compound	space group	functional	result	measured
AgCu4F7	Imm2, orthorhombic	r²SCAN	ΔE_f -1.5 eV atom⁻¹	-
YPt10Bi	Pmmm, orthorhombic	r²SCAN	density of states at the Fermi level with spin-orbit coupling 0.69 per eV per atom	-
La3ZnGa2	P4/mmm, tetragonal	r²SCAN	magnitude of the Ga quadrupole coupling constant 12.6 MHz; highest ν_NQR(Ga) 6.32 MHz	-
Ba2Pd4GeBi3	P-4m2, tetragonal	r2SCAN+rVV10	reflectance at 450 nm 30 %; reflectance at 550 nm 45 %; reflectance at 633 nm 59 %; reflectance at 650 nm 60 %	-
Ca2YAgS4	P2/m	r²SCAN	volume 22 Å3/atom	-
Mg8RhPd2	Immm, orthorhombic	r²SCAN	shear modulus G 29.8 GPa; Young's modulus E 78.2 GPa; lateral contraction ratio ν 0.31; density 4.24 g/cm3; B 69.6 GPa; universal anisotropy factor A_U 1.1	-
AgHf4S8	R-3m	r²SCAN	Drude plasma frequency 2.24 eV; rms band velocity at the Fermi level 3.45 ×10⁵ m/s; product of resistivity and mean free path 35.1 ×10⁻¹⁶ Ω m²; lowest free-carrier plasma energy 0.77 eV; plasma frequency along the direction where it is highest 2.69 eV; product of resistivity and electron mean free path along the most favourable axis 24.6 ×10⁻¹⁶ Ω m²	-
CsCl-type TiRh	-	r²SCAN	volume 15 Å3/atom	TiRh (P4/mmm): volume 14.60 Å³/atom (diffraction)